Calculated properties

DFT-PBE gives rutile NiF2 [P42/mnm] (-1.6% biaxial strain in the (001) plane) an electron effective mass m* of 2.13 m0. MEAM (force field) predicts that Co5Pd [Amm2] has a Hill shear modulus of 102.9 GPa, a modulus of elasticity (Hill average) of 269.6 GPa, a ν_VRH of 0.310, a polycrystalline longitudinal elastic wave velocity vl of 6.325 km s⁻¹, an isotropic aggregate VS of 3.318 km s⁻¹ and a θD from the mean sound velocity of 484.2 K. DFT-PBEsol predicts that orthorhombic MgZn2O3 [Imm2, no. 44] (under uniaxial strain of +2.4% in the [001] direction) has a distance from O to its farthest first-shell neighbor of 1.983 Å and an average lateral strain of -1.016 %. DFT-PBEsol predicts that zinc-blende TiC has an atomic volume of 13 Å³/atom. In experiments on TiC (Fm-3m), the volume is 10.13 Å³/atom (diffraction). DFT-PBE predicts that trigonal HfMoN2 [P-3m1, no. 164] has an atomic volume of 11 Å³/atom. MACE-MPA-0 (machine-learned potential) gives wurtzite ZnS (initially wurtzite) an energy per atom referenced to form 1 in space group R3m of 3.76 meV/atom. DFT-PBEsol gives monoclinic TaW6Mo [P2/m, no. 10] an atomic volume of 16 Å³/atom. SevenNet-0 (machine-learned potential) predicts that tetragonal LaNdFeO4 [I4mm, no. 107] has a Hill shear modulus of 50.93 GPa, a modulus of elasticity (Hill average) of 135.6 GPa, a stiffness matrix element C11 of 237.7 GPa, a stiffness matrix element C12 of 149.6 GPa, a stiffness matrix element C13 of 73.16 GPa and a stiffness matrix element C33 of 180.2 GPa. r2SCAN+D3(BJ) gives trigonal SnW2MoS8 [P3m1, no. 156] (under uniaxial strain of -3% in the [11-20] direction) an average lateral strain of 0.619 %. PBE+D3(BJ) predicts that Se [P3121] (-2.4% biaxial strain in the (0001) plane) has a strain perpendicular to the (0001) plane of 1.382 %. HSE06@PBE predicts that CaReH9 [P63/mmc] has a calculated smallest valence-to-conduction band gap at the same k-point of 4.457 eV. SevenNet-l3i5 (machine-learned potential) predicts that trigonal Cu2InAlS4 [P-3m1, no. 164] (remark: without LO-TO splitting) has an ω_max(Γ) of 428 cm⁻¹. r2SCAN+rVV10 gives corundum V2O3 [R-3c, no. 167] (under uniaxial strain of -1.2% in the [0001] direction) a maximum atom-resolved spin moment of 1.490 Bohr magnetons. Measurements on unstrained V2O3 (R-3c) find an ordered moment of 1.2 μB (for V). DFT-r2SCAN gives hexagonal Ni2Au2CdGe [P-6m2, no. 187] a DOS within ~0.2 eV of EF of 0.574 states/eV per atom. MACE-MPA-0 (machine-learned potential) predicts that trigonal Ni2Ga3 [P-3m1, no. 164] has an atomic volume of 14 Å³/atom. As measured, it has a volume of 13.89 Å³/atom (diffraction). SCAN gives Lu2SbBi [R-3m] a DOS within ~0.2 eV of EF of 0.140 states/eV per atom.